DFT results

At the DFT (r2SCAN) level, a neutral F interstitial in Hf2ZrGeO8 (space group I-42m) (24-atom cell) shows a calculated largest energy gap near the Fermi level of 4.330 eV and a calculated occupied-unoccupied gap of 0.019 eV. According to hybrid DFT (HSE06), Lu substituting for Ce in ceria (CeO2) (space group Fm-3m) (1 in 16) has a calculated largest energy gap near the Fermi level of 3.439 eV and a calculated occupied-unoccupied gap of 0.000 eV. In the lab, undoped CeO2 (Fm-3m) shows a band gap of 3.15 eV. At the DFT-PBEsol level, a V$_{Ge}$ (q = 0) center in monoclinic AgGeAsO$_{5}$ (space group C2/c, #15) (32-atom cell) shows a calculated largest energy gap near the Fermi level of 0.707 eV and a calculated occupied-unoccupied gap of 0.078 eV. At the hybrid DFT (HSE06) level, a neutral P vacancy (site 4 of 7) in InGaAl5P7 (space group R3m) (42-atom cell) (remark: doubtful) shows a calculated largest energy gap near the Fermi level of 0.640 eV and a net μ$_{spin}$ per cell of 1 Bohr magnetons. According to DFT-PBEsol, a V$_{Se}$ (q = 0) center (next to 2 Ga) in monoclinic GaLaSe$_{2}$ (space group Pm, #6) (24-atom cell) has a calculated largest energy gap near the Fermi level of 0.345 eV and a calculated occupied-unoccupied gap of 0.345 eV. According to DFT (r2SCAN), a Zn$_{Hg}$ center (site 3 of 3) in trigonal Hg$_{3}$Cd$_{4}$MgS$_{8}$ (space group P3m1, #156) (1 in 9) has a calculated largest energy gap near the Fermi level of 0.871 eV and a calculated occupied-unoccupied gap of 0.871 eV. According to DFT-PBEsol, a K$_{Sr}$ center in tetragonal BiSrCs (space group P4/nmm, #129) (1 in 8) (remark: doubtful) has a calculated largest energy gap near the Fermi level of 0.727 eV. At the M06-SX level, an I$_{S}$ center in tetragonal Mg$_{2}$SSe (space group I-42d, #122) (25% I) (remark: doubtful: the run may have ended in a false, metastable or unconverged electronic or spin state) shows a calculated largest energy gap near the Fermi level of 3.044 eV, a calculated occupied-unoccupied gap of 0.000 eV, a net μ$_{spin}$ per cell of 0.500 Bohr magnetons and a largest atomic spin magnetic moment of 0.021 Bohr magnetons. According to hybrid DFT (HSE06), Mn substituting for Cu in triclinic CuWO4 (space group P-1) (1 in 4) (remark: not the ground state; doubtful) has a calculated largest energy gap near the Fermi level of 0.861 eV. When undoped CuWO4 (triclinic, wolframite-related, P-1) is measured, the band gap is 2.3 eV (300 K, optical absorption). At the TASK level, a Ga$_{In}$ (q = 0) center (site 1 of 4) in monoclinic Ga$_{2}$In$_{4}$P$_{3}$As$_{3}$ (space group Pm, #6) (24-atom cell) shows a calculated largest energy gap near the Fermi level of 1.116 eV and a calculated occupied-unoccupied gap of 1.116 eV. At the TPSSh level, a neutral O interstitial in Zr2TiGeO8 (space group Imm2) (36-atom cell) shows a calculated largest energy gap near the Fermi level of 3.708 eV and a calculated occupied-unoccupied gap of 3.708 eV. At the DD-r²SCANH level, a Cd$_{In}$ center in hexagonal GaInS$_{3}$ (space group P6$_{1}$, #169) (1 in 6) shows a calculated largest energy gap near the Fermi level of 2.568 eV, a net μ$_{spin}$ per cell of 1 Bohr magnetons and a largest atomic spin magnetic moment of 0.286 Bohr magnetons. In the lab, undoped GaInS3 (P61) shows a band gap of 2.73 eV (imaging spectroscopic ellipsometry). According to PBE0, V substituting for Zr in ZrGeO4 (space group I41/a) (1 in 8) has a calculated largest energy gap near the Fermi level of 3.969 eV, a calculated occupied-unoccupied gap of 3.969 eV, a net μ$_{spin}$ per cell of 1 Bohr magnetons and a largest atomic spin magnetic moment of 0.964 Bohr magnetons. According to HISS, a Bi$_{Sb}$ center (site 3 of 3) in monoclinic Al$_{8}$P$_{2}$As$_{3}$Sb$_{3}$ (space group Cm, #8) (1 in 6) has a calculated largest energy gap near the Fermi level of 1.556 eV and a calculated occupied-unoccupied gap of 1.556 eV. At the DFT-PBEsol level, a N$_{O}$ center (4-fold site) in rhombohedral WIn$_{6}$O$_{12}$ (space group R-3, #148) (8.33% N) (remark: doubtful) shows a calculated largest energy gap near the Fermi level of 1.220 eV. At the r²SCAN+rVV10 level, Al2O3 (space group Pbcn) shows a calculated largest energy gap near the Fermi level of 6.611 eV and a calculated occupied-unoccupied gap of 6.611 eV. In the lab, Al2O3 (sapphire, R-3c) shows a band gap of 9.25 eV.